Task: estimate the DFT-HSE06 result for Mn3P in P6322 (remark: not the ground state).
Answer: theoretical band gap 0.00 eV
As measured, Mn3P (I-4) has a band gap of 0 eV (a metal, no gap).

Task: estimate the BLYP result for MnLaC₂ in P4₁.
Answer: theoretical band gap 0.00 eV